First-principles data

With DD-r2SCANH, we obtain for MgCd$_3$Zn$_2$Se$_6$ (P3m1) a computed smallest valence-to-conduction band gap at the same k-point of 2.302 eV.

Experimentally, Cu2SiS3 (Cc) has a band gap of 2.56 eV (powder). Calculations on monoclinic Cu$_2$SiS$_3$ with HSEsol+SOC yield a computed smallest valence-to-conduction band gap at the same k-point of 2.566 eV.